Simulation summary

crystal, space group, theory, volume per atom [Å^3/atom], measured
lanthanum technetium silicide (LaTc2Si2), I4/mmm, r²SCAN, 18.4, -
cesium molybdenum sulfide (CsMo3S3), P63/m, r2SCAN+rVV10, 23.4, -
potassium bismuth niobium oxide (KBiNb2O7), P1, HSE06, 15.1, -
Y-Pd-Al compound YPd5Al2, I4/mmm, r²SCAN, 15.7, -
Al4CO4, Cm, r²SCAN, 12.4, Al4CO4 (Cmc21): volume 12.46 Å³/atom (diffraction)
Tl2S (thallous sulfide), P-3m1, r2SCAN+rVV10, 30.0, volume 28.71 Å³/atom (diffraction)
MoAs2Te2, P3m1, r2SCAN+rVV10, 25.8, -
MoSe2 (molybdenum(IV) selenide), P-6m2, r2SCAN+D4, 23.0, -
calcium thorium sulfide (Ca2ThS3), P4/nmm, r²SCAN, 23.2, -
Bi3(TeO6)(BO3), P63, r²SCAN, 14.1, "volume 13.97 Å³/atom (293 K, diffraction)"
Zn3In2Ge3N8, Pc, r²SCAN, 12.3, -
scandium rhodium phosphide (ScRh6P4), P-6m2, r²SCAN, 13.8, -
cesium lithium antimonide (CsLi2Sb), Fm-3m, HSE06, 28.0, -
Cd2WS4Cl2, C222, r2SCAN+rVV10, 27.0, -
LuFe2B2, I4/mmm, r²SCAN, 11.0, -
LiRhAl2, Fm-3m, r²SCAN, 13.4, volume 13.35 Å³/atom (diffraction)